Simulation summary

With MACE-MPA-0 (machine-learned potential), we obtain for tetragonal IrCs2Cl4Br2 [#139] an elastic stiffness coefficient c44 of 4.68 GPa, a Poisson's ratio ν_H in the Hill approximation of 0.264, a longitudinal acoustic velocity (polycrystalline average) of 1.914 km/s, a shear sound speed (polycrystalline) of 1.084 km/s and a Θ_D (elastic) of 109.8 K. With mBEEF, we obtain for tetragonal AlY2CaO [#123] a D(E) averaged from about 0.4 eV below to about 0.4 eV above E_F of 0.438 states/eV per atom. Calculations on mercury on the aluminum site in cubic Al6Cd4O12Te [#217] (substituted fraction x = 1/12) with MACE-MPA-0 (machine-learned potential) yield a ΔE_sub of 7.78 eV. Calculations on a tetragonal Sn4SbAs2(101) slab [#121] (5.2 Å thick film) with DFT-r2SCAN yield an E_vac − E_F of 4.56 eV. Calculations on tetragonal TiScP [#129] with DFT-PBEsol yield a compression modulus of 130 GPa. With HSE12s, we obtain for WFe5Al4 [P4/mmm] a net magnetic moment μ of 1.36 μB per atom. With DFT-PBEsol, we obtain for BaAl2O4 [C2] a ΔH_f of -3.13 eV atom⁻¹. When BaAl2O4 (P63) is measured, the formation enthalpy is -2326 kJ/mol. With DFT-r2SCAN, we obtain for Hf2S2TeSe [Imm2] an average volume per atom of 26.2 Å³/atom. With TM, we obtain for cobalt on the platinum site (site 1 of 3) in rhombohedral Pt4Zr3 [#148] (substituted fraction x = 1/16) (remark: doubtful: it includes the strain energy of another functional's geometry) a ΔE_sub of 1.19 eV. With DFT-r2SCAN, we obtain for FeCo2Ga [Fm-3m] an average volume per atom of 11.4 Å³/atom. In experiments on it, the volume is 11.80 Å³/atom (diffraction). With DFT-HSE06, we obtain for a trigonal Mo3W4Nb2(10-10) slab [#164] (7.8 Å thick film) an E_vac − E_F of 4.06 eV. Calculations on trigonal AlIn5As6 [#157] with DFT (LDA) yield an average volume per atom of 26.6 Å³/atom.